Compound  Symmetry  Functional  Mean atomic volume [Å^3/atom]  experiment
Sm4GaSbS9  Aea2, no. 41  r²SCAN  23.0  volume = 22.52 Å³/atom (293 K, diffraction)